crystal  symmetry  case  functional  remark  result  measured
orthorhombic AgYBaS2Se  #63  -  r2SCAN+rVV10+SOC  -  E_form -1.91 eV per atom  -
tetragonal BaO2  #139  strained +3% in shear between [001] and [110]  GGA-PBEsol  -  calculated min. direct gap 2.098 eV  -
monoclinic LuYSbTe  #12  -  r²SCAN  -  mean bond length at the Y site for 6-fold coordination 3.090 angstrom; mean bond length at the Lu site for 6-fold coordination 3.039 angstrom  -
monoclinic SnCdCu2SeTe3  #8  -  MACE-MPA-0 (machine-learned potential)  -  bulk modulus 43 GPa  -
BeCdSe2  Cm  -  r²SCAN  -  cell volume per atom 22.3 Å3/atom  -
tetragonal Ga2SrPo4  #97  -  r²SCAN  -  E_form -0.66 eV per atom  -
trigonal Ag2Pd2MgBa  #164  -  AM05  -  E_form -0.25 eV per atom  -
Al4N3P  Cm  +1.5% shear strain between [010] and [100]  DD-RSH-CAM  -  calculated min. direct gap 1.589 eV  -
cubic PtFe4Cr  #216  -  PET-OMat-S (machine-learned potential)  -  E_form -0.04 eV per atom  -
tetragonal CuNa2RbO2  #139  -  r²SCAN  -  calculated energy band gap 2.12 eV  -
hexagonal AlGaCu2O4  #187  -  PET-OMAD-S+D3(BJ) (machine-learned potential)  -  single-crystal elastic constant C44 25.16 GPa; Poisson's ratio (Voigt–Reuss–Hill average) 0.341; longitudinal wave speed c_L in a polycrystal 6.706 km/s; speed of sound (shear waves, polycrystal) 3.294 km/s; Debye characteristic temperature from elastic data 508.0 K  -
tetragonal Ga2Rh3Nb  #123  -  PBEsol+DMFT  -  max. long-lived d moment (PM state) 0.096 μB; largest instantaneous d-shell magnetic moment 1.720 μB; quasiparticle mass enhancement 1.119  -
hexagonal ZrHfN2  #194  -  GGA-PBEsol  -  E_form -1.94 eV per atom  -
triclinic GaAl3Zn4As4O4  #1  -  r²SCAN  -  calculated energy band gap 0.99 eV  -
Ga5P4Sb  Cm  -  PET-OMAD-S (machine-learned potential)  -  polycrystalline shear modulus in the Voigt-Reuss-Hill approximation 39.40 GPa; Young's modulus E in the Hill approximation 99.78 GPa; maximum phonon frequency at Γ (simulation cell) 364.2 cm⁻¹; Poisson's ratio (Voigt–Reuss–Hill average) 0.266; hardness (Vickers, empirical estimate) 5.949 GPa; longitudinal wave speed c_L in a polycrystal 5.191 km/s  -
cubic PtRuZrSc  #216  -  GGA-PBEsol  without LO-TO splitting  highest optical phonon frequency at Γ 247 cm⁻¹  -
trigonal AlLiRb2F6  #164  -1% (11-20) biaxial strain  PET-MAD-S 1.6 (machine-learned potential)  -  lowest Γ-point phonon frequency excluding acoustic modes (imaginary reported as negative) 57.02 cm⁻¹  -
monoclinic CdRuSrH6  #8  -  rev-vdW-DF2  -  cell volume per atom 11.0 Å3/atom  -
orthorhombic MoP  #63  -  SevenNet-l3i5 (machine-learned potential)  without LO-TO splitting  highest optical phonon frequency at Γ 367 cm⁻¹  MoP (P-6m2): highest zone-centre phonon = 409 cm⁻¹ (single crystal, Raman at room temperature)
monoclinic Sr4SeS5  #8  -  OFR2  doubtful  CBM effective mass 0.43 m_0  -
triclinic WSeCl4  #2  -  r2SCAN+D3(BJ)  -  lowest Γ-point phonon frequency excluding acoustic modes (imaginary reported as negative) 38.93 cm⁻¹  -
two-layer pseudowollastonite (CaSiO3)  -  uniaxial [001] strain of +1.2%  r²SCAN  -  cell volume per atom 13.2 Å3/atom  unstrained CaSiO3 (C2/c): volume = 13.27 Å³/atom (diffraction)
hexagonal Pt5W  #189  uniaxial [1-100] strain of +3%  SevenNet-0 (machine-learned potential)  -  strain energy 6.027 meV/atom; axial stress under uniaxial loading (tensile positive) 3.547 GPa  -
CdHg3Te4  I-42m  at 1 GPa  r²SCAN  -  cell volume per atom 34.6 Å3/atom  -
MoAl2Cu  P4/mmm  -  r²SCAN  -  calculated energy band gap 0.00 eV  -
Ag2SnGeBr6  R3  -  r2SCAN+SOC  -  CBM effective mass 1.02 m_0  -
CaMgZnAl  F-43m  at 3 GPa  GGA-PBEsol  -  cell volume per atom 19.4 Å3/atom  -
TaZr2SiC4  P3m1  at 4.5 GPa  r²SCAN  -  lowest Γ-point phonon frequency excluding acoustic modes (imaginary reported as negative) 68.04 cm⁻¹  -
orthorhombic Y2Ba2O5  #46  -  GGA-PBEsol  -  ε(0) 18.6  -
Mo3SSe4Te  Cm  -  optB86b-vdW  doubtful: it includes the strain energy of another functional's geometry  E_form -0.66 eV per atom  -
cubic AlIrOsTi  #216  -  GGA-PBEsol  -  bulk modulus 261 GPa  -
tetragonal Li2Cs2SeTe  #99  -  PET-OMAD-S (machine-learned potential)  -  polycrystalline shear modulus in the Voigt-Reuss-Hill approximation 12.14 GPa; Young's modulus E in the Hill approximation 29.89 GPa; single-crystal elastic constant C11 35.97 GPa; single-crystal elastic constant C12 9.49 GPa; single-crystal elastic constant C13 12.30 GPa; single-crystal elastic constant C33 27.14 GPa  -